crystal, symmetry, case, functional, remark, result, measured
monoclinic tetrahydroxydiboron, P21/c, -, r²SCAN+D4, -, calculated minimum vertical gap between the valence and conduction bands 5.20 eV, -
BiPS4, Ibca, on the r2SCAN+rVV10 structure, DD-RSH-CAM with spin-orbit coupling, -, calculated band-gap energy 2.16 eV, -
monazite-type strontium selenate, -, -, DFT-PBEsol, -, length of lattice vector a 6.841 Å; lattice parameter b 7.337 Å; c-axis length 8.619 Å; β angle 126.79 deg, "b = 7.34 Å (single crystal, single-crystal X-ray diffraction, on the paper's own axes)"
Ca2AlNbO6, P21/c, -, revPBE, -, calculated minimum vertical gap between the valence and conduction bands 3.58 eV, -
orthorhombic Se5Th2, Pbcn, -, HSE06+D3, -, enthalpy of formation -1.84 eV per atom, -
cubic Bi12O20Ti, I23, -, r²SCAN+rVV10, -, atomic volume 15.8 Å^3/atom, "volume = 16.09 Å³/atom (293 K, diffraction)"
olivine lithium nickel phosphate, -, -, rVV10, -, atomic volume 10.1 Å^3/atom, volume = 9.81 Å³/atom (diffraction)
PtHg2, P4/mmm, -, HSE06+D3, -, atomic volume 21.3 Å^3/atom, volume = 21.33 Å³/atom (diffraction)
rocksalt lithium chloride, -, -, DFT-PBE, -, optical permittivity ε_opt 2.94, electronic permittivity = 2.7 (table mostly at 300 K)
LaNi12B6, Cmc21, -, RPBE, -, atomic volume 10.7 Å^3/atom, volume = 10.37 Å³/atom (diffraction)
fcc gold, -, -, vdW-DF2, -, single-crystal elastic constant C33 92.5 GPa; single-crystal elastic constant C44 6.3 GPa; single-crystal elastic constant C66 6.3 GPa, "C44 = 42 GPa (cubic, single crystal, 296.5 K)"
BaMn2As2, I4/mmm, -, vdW-DF-cx, -, length of lattice vector a 4.030 Å; c-axis length 13.087 Å, "a = 4.154, c = 13.415 Å (tetragonal ThCr2Si2-type, 10 K, neutron powder diffraction)"
monoclinic CaO5Te2, P21/c, -, r²SCAN+rVV10, -, εs 12.6, "CaO5Te2 (phase not stated): static permittivity = 19.3 (ceramic, at 10 GHz)"
cubic Fe2SnV, Fm-3m, -, r²SCAN+rVV10, -, atomic volume 13.6 Å^3/atom, volume = 13.23 Å³/atom (diffraction)
hexagonal B2Nd3Ni13, P6/mmm, -, rev-vdW-DF2, 4f moments left out, m_spin(Ni) 0.24 Bohr magnetons, -
Cs2AgVS4, Fddd, -, rVV10, -, calculated band-gap energy 1.36 eV, -